Task: estimate the r2SCAN result for Zr4AuCu in Cmmm.
Answer: density of states within about 0.2 eV of the Fermi level 0.578 states/eV per atom

Task: estimate the r2SCAN result for trigonal Hg1 Mg3 Se3 Te1 in P3m1 (ε_biax = -2.4% in the (11-20) plane).
Answer: lowest optical phonon at the zone centre (negative if imaginary) 21.43 cm⁻¹

Task: estimate the PBEsol result for monoclinic Al1 Lu1 O8 Ta2 in P2/m (remark: without LO-TO splitting).
Answer: highest zone-center phonon frequency 820 cm⁻¹

Q: What does MS0 give for orthorhombic Hg1 S4 Sn1 Zn2 in Pmm2?
A: The density of states within about 0.4 eV of the Fermi level is 0.158 states/eV per atom.

Q: What does r2SCAN give for trigonal Al1 Pd9 Sn2 in P-3m1?
A: The density is 10.89 g/cm³, the mean distance to the nearest neighbour is 2.769 Å, the lattice constant a is 5.602 Å, the lattice constant c is 6.860 Å, the mean distance from Sn to its 12 nearest neighbours is 2.812 Å and the mean distance from Al to its 12 nearest neighbours is 2.779 Å.

Q: What does revM06 give for α-PbO2-type GeO2 in Pbcn?
A: The computed band gap is 6.41 eV.
As measured, GeO2 (rutile, P42/mnm) has an optical gap of 5.35 eV (direct-allowed transition).

Q: What does optB88-vdW give for cubic CaSnO3?
A: The volume is 13.4 Å³ per atom.
As measured, it has a volume of 10.97 Å³/atom (diffraction).

Task: estimate the PBEsol result for orthorhombic B2 Co3 Mn1 in Fmm2.
Answer: bulk modulus 265 GPa